Simulation summary

When TaCo3 in Pmmn is calculated with r2SCAN+SOC, the magnetic moment per atom is 0.8 Bohr magnetons per atom. We ran PBEsol+SOC on VTi2 in Fd-3m and found that its magnetic moment per atom is 0.6 Bohr magnetons per atom. When AlMn in #221 (up-up-down-down magnetic structure) is calculated with LDA, the magnetic moment per atom is 0.0 Bohr magnetons per atom. When MoZrTi2O8 in P422 (at 1.5 GPa) is calculated with PBEsol, the magnetic moment per atom is 0.2 Bohr magnetons per atom. When Fe3Ni2 in #123 is calculated with r2SCAN, the magnetic moment per atom is 2.0 Bohr magnetons per atom. Measurements on Fe0.6Ni0.4 (alloy, Fm-3m) find a saturation moment per atom of 1.8 μB (experimental value quoted from Swartzendruber et al.). When SSeV in #8 (using the MoSSe cell parameters) is calculated with LDA, the magnetic moment per atom is 0.2 Bohr magnetons per atom. We ran r2SCAN on BFe5Ge2 in #140 and found that its magnetic moment per atom is 1.4 Bohr magnetons per atom. We ran PBE+U on SrMnSn2O7 in Ama2 and found that its magnetic moment per atom is 0.3 Bohr magnetons per atom. We ran PBEsol on Co2NiAg3 in P3m1 (+1% biaxial strain in the (0001) plane) and found that its magnetic moment per atom is 0.7 Bohr magnetons per atom. We ran LDA on Co2CrMnZr2 in #63 and found that its magnetic moment per atom is 0.2 Bohr magnetons per atom. When Co4Ir3 in #160 is calculated with HSE06, the magnetic moment per atom is 1.2 Bohr magnetons per atom. When MnO6PdPt in #163 is calculated with r2SCAN+rVV10, the magnetic moment per atom is 0.3 Bohr magnetons per atom. When alpha-oxygen (O) ((100)-plane biaxial strain: -4.5%, cell clamped out of plane) is calculated with LDA, the magnetic moment per atom is 1.0 Bohr magnetons per atom. When Co3Sn2Ti2 in #160 is calculated with BEEF-vdW, the magnetic moment per atom is 0.1 Bohr magnetons per atom. When MoTlOF2 in P4/mmm is calculated with r2SCAN (remark: doubtful), the magnetic moment per atom is 0.2 Bohr magnetons per atom. We ran HSE06 on Co3Fe3Pt2 in #69 and found that its magnetic moment per atom is 2.0 Bohr magnetons per atom. When Al2Co3 in #123 (+1.5% isotropic strain within the (001) plane) is calculated with LDA, the magnetic moment per atom is 0.4 Bohr magnetons per atom. We ran r2SCAN on CrFe3Li4O8 in #10 (-2.4% isotropic strain within the (001) plane) and found that its magnetic moment per atom is 1.1 Bohr magnetons per atom. We ran PBEsol on CoFe2 in #63 and found that its magnetic moment per atom is 2.2 Bohr magnetons per atom. We ran r2SCAN on Al3Cr4Hf in #123 and found that its magnetic moment per atom is 1.3 Bohr magnetons per atom. We ran mBEEF on B2FeW2 in #127 and found that its magnetic moment per atom is 0.4 Bohr magnetons per atom. We ran WC on Co3Pd in #187 (moments aligned ferromagnetically) and found that its magnetic moment per atom is 1.3 Bohr magnetons per atom. When La2LiO6Ru in #12 is calculated with M06, the magnetic moment per atom is 0.3 Bohr magnetons per atom. When Fe7Ni in Fm-3m is calculated with rVV10 (remark: not the ground state), the magnetic moment per atom is 2.3 Bohr magnetons per atom. We ran HSE06 on inverse trirutile O6V2W (+1.5% [100] uniaxial strain, lateral dimensions fixed) and found that its magnetic moment per atom is 0.4 Bohr magnetons per atom. When Ba3FeO6Sb2 in #164 is calculated with HSE03, the magnetic moment per atom is 0.3 Bohr magnetons per atom. We ran PBEsol on MnNbO3 in #167 and found that its magnetic moment per atom is 0.8 Bohr magnetons per atom. When CoFe4Sn2 in #166 (under 12 GPa) is calculated with PBEsol, the magnetic moment per atom is 1.3 Bohr magnetons per atom. We ran PBEsol+SOC on AlCuFeRu in #216 and found that its magnetic moment per atom is 0.7 Bohr magnetons per atom. When F6KOs in #148 is calculated with r2SCAN+SOC, the magnetic moment per atom is 0.4 Bohr magnetons per atom. We ran rSCAN on CoPd2 in #139 and found that its magnetic moment per atom is 0.9 Bohr magnetons per atom. We ran r2SCAN on BaF6InV in #156 (spin spiral, turn angle 120°) and found that its magnetic moment per atom is 0.0 Bohr magnetons per atom.